Compound; Symmetry; lab value; Method; Remark; net spin moment [Bohr magnetons per atom]
Co3Ga2Ge; Cmmm; -; r²SCAN; -; 0.3
LaBi₃S₆; P2₁/m, no. 11; -; r²SCAN+rVV10; -; 0.0
Ba₈Bi₄O₁₇; Cm, no. 8; -; r²SCAN; -; 0.0
KBaAlH₆; Pnma, no. 62; -; r²SCAN; -; 0.0
RbNa₂YI₆; R3, no. 146; -; r²SCAN+rVV10; -; 0.0
SmMn₂Ge₂; I4/mmm, no. 139; saturation moment per atom 0.68 μB (powder, 1.5 K, magnetisation to 7 T); r²SCAN; 4f moments left out; 0.0
Ba₄Ti₃O₁₀; Fmm2, no. 42; -; r²SCAN+rVV10; -; 0.0
KV3Se3; P21/m; -; r²SCAN; the magnetic order is undecided; 0.0
La3Si2; P4/mbm; -; r²SCAN; the magnetic order is undecided; 0.1
β-Ga₂Se₃; Cc, no. 9; -; HSEsol; -; 0.0
V₅Se₈; C2/m, no. 12; -; r²SCAN; -; 0.7
Sr₂Ca₂P₂O; I4/mmm, no. 139; -; r²SCAN+rVV10; -; 0.0
AgGa2Te3I; P1; -; r²SCAN; -; 0.0
GdVO₄; I4₁/amd, no. 141; -; r²SCAN; -; 0.0
LaMn3Cr4O12; Im-3; -; r²SCAN+U; -; 0.0
Al₁₇O₂₁N₃; P1, no. 1; -; r²SCAN; -; 0.0